PBEsol gives In3Cu2Ti3 in P-62m (biaxially strained by +0.8% in the (0001) plane) a D(E) averaged from about 0.2 eV below to about 0.2 eV above E_F of 0.886 states/eV per atom, a maximum local spin moment of 0.000 μB, an energy relative to the unstrained structure of 1.000 meV per atom and a half-trace of the in-plane stress tensor (compression negative) of 1.294 GPa.
When Mg0.5Zn0.5Ag (Fm-3m) is measured, the volume is 16.78 Å³/atom (diffraction). PBEsol predicts that ordered Mg0.5Zn0.5Ag in P4/mmm has a mean atomic volume of 16.3 Å3/atom.
PBEsol+D3(BJ) gives HOF in P212121 a calculated smallest valence-to-conduction band gap at the same k-point of 3.659 eV.
LMBJ predicts that YAP (AlYO3) (biaxially strained by +3% in the (100) plane) has a calculated smallest valence-to-conduction band gap at the same k-point of 6.508 eV.
r²SCAN+rVV10 predicts that Mo3NbSe6Te2 in P3m1 (biaxially strained by +1.6% in the (0001) plane) (remark: doubtful: the average over energy may be far from the value at the Fermi level itself, and can even change the other way) has a D(E) averaged from about 0.4 eV below to about 0.4 eV above E_F of 0.240 states/eV per atom.
MACE-MPA-0 (machine-learned potential) predicts that InPbCsCl6 in P312 (biaxially strained by -0.75% in the (0001) plane) has a mean atomic volume of 39.5 Å3/atom.
HSE06+D3(BJ) predicts that Sn3SeS3Te2 in P3m1 has a calculated energy gap of 0.00 eV.
HSE06 gives Ir3MoSc4 in I4/mmm (remark: doubtful) a near-E_F spin polarization of -66.48 % and a maximum local spin moment of 2.119 μB.
MACE-MPA-0+D3(BJ) (machine-learned potential) predicts that dehydroxylated pyrophyllite (Al2Si4O11) in P-1 has a ΔE_f of -3.03 eV/atom.
r2SCAN predicts that Al6CuZnLa6Si4 in P-62m has a ΔE_f of -0.59 eV/atom.
r2SCAN gives NbW in Cmme a ΔE_f of -0.04 eV/atom.
PBEsol predicts that AgLi2NaI4 in Ama2 has a bulk modulus K of 17 GPa.
HSE06 predicts that TaNb6MoC4 in P3m1 has a D(E) averaged from about 0.4 eV below to about 0.4 eV above E_F of 0.285 states/eV per atom.
r2SCAN gives NiAg9Ta2 in I4/mmm (I4/mmm atomic arrangement with 67% mixed pairs) a mean atomic volume of 17.1 Å3/atom.
r2SCAN predicts that SrBaPBr in R3m has a G_VRH of 18.30 GPa, a Hill-averaged Young's modulus of 45.84 GPa, a second-order elastic constant C11 of 60.31 GPa, a second-order elastic constant C12 of 18.30 GPa and a second-order elastic constant C13 of 19.44 GPa.
PBEsol predicts that SnBa6O8 in Fm-3m has a mean atomic volume of 20.4 Å3/atom.
r2SCAN gives Al9PdAg5 in R3 (biaxially strained by +2.4% in the (10-10) plane) a D(E) averaged from about 0.4 eV below to about 0.4 eV above E_F of 0.267 states/eV per atom, an energy relative to the unstrained structure of 10.22 meV per atom and a half-trace of the in-plane stress tensor (compression negative) of 3.674 GPa.
r²SCAN+rVV10 predicts that MnBa2SeO6 in P4/mmm (remark: not the ground state) has a net magnetic moment μ of 0.33 Bohr magnetons per atom.
PBEsol gives Si3As4 in P-43m (-3% axial strain in the [111] direction) an energy relative to the unstrained structure of 7.642 meV per atom and a σ_uniaxial (tensile > 0) of -3.839 GPa.
r2SCAN gives FeBaS2O8 in P-3m1 (+1.5% strain along the [0001] axis, no transverse cell relaxation) a maximum local spin moment of 3.601 μB, an energy relative to the unstrained structure of 0.803 meV per atom and a σ_uniaxial (tensile > 0) of 1.181 GPa.
SevenNet-l3i5 (machine-learned potential) gives CaSrBa2Se3S in P1 a transverse elastic wave velocity in the polycrystal of 2.152 km/s and a θ_D from the mean sound velocity of 224.7 K.
r2SCAN predicts that Al2RuCo3 in Cm (lattice fixed to that of Co3NiAl2) has a net magnetic moment μ of 0.81 Bohr magnetons per atom.
In the lab, CoGeO3 (C2/c) shows an ordered moment of 2.86 μB (single crystal, for Co, 3 K, single-crystal neutron diffraction). r2SCAN gives CoGeO3 in Cmcm (remark: not the ground state) a maximum local spin moment of 2.673 μB.
In the lab, C5H4N2O2 (P21/m) at ambient pressure shows a volume of 10.17 Å³/atom (293 K, diffraction). HSE06+D3(BJ) predicts that C5H4N2O2 in P21/m (at 3 GPa) has a mean atomic volume of 8.5 Å3/atom.
HSE06 predicts that IrSr6O in P-31m has a second-order elastic constant C33 of 61.17 GPa, a second-order elastic constant C44 of 4.85 GPa, a Poisson's ratio (Hill) of 0.326, an aggregate compressional wave velocity V_P of 2.626 km/s, a transverse elastic wave velocity in the polycrystal of 1.336 km/s and a θ_D from the mean sound velocity of 129.8 K.
revTPSS gives Al8NbTi3 in Cm a D(E) averaged from about 0.4 eV below to about 0.4 eV above E_F of 0.443 states/eV per atom.
HSE06 gives Ga2Al5As4Bi3 in R3m a calculated energy gap of 0.00 eV.
LDA+U gives FeCrNa6Si2C2O14 in Pm (remark: not the ground state) a maximum local spin moment of 4.212 μB.
PBEsol gives TiCr2NiO6 in R3 a second-order elastic constant C44 of 105.2 GPa, a maximum local spin moment of 2.475 μB, a Poisson's ratio (Hill) of 0.316, an aggregate compressional wave velocity V_P of 8.093 km/s, a transverse elastic wave velocity in the polycrystal of 4.197 km/s and a θ_D from the mean sound velocity of 658.5 K.
When C34H42N6NiS4 (P-1) is measured, the volume is 10.96 Å³/atom (296 K, diffraction). BEEF-vdW predicts that C34H42N6NiS4 in P-1 (remark: doubtful: the cell isn't fully relaxed) has a mean atomic volume of 11.2 Å3/atom.
ωB97X predicts that BiKSTe in R3m has a calculated smallest valence-to-conduction band gap at the same k-point of 6.430 eV.
r2SCAN predicts that OsTiSr2O6 in Fm-3m has a ΔE_f of -2.71 eV/atom.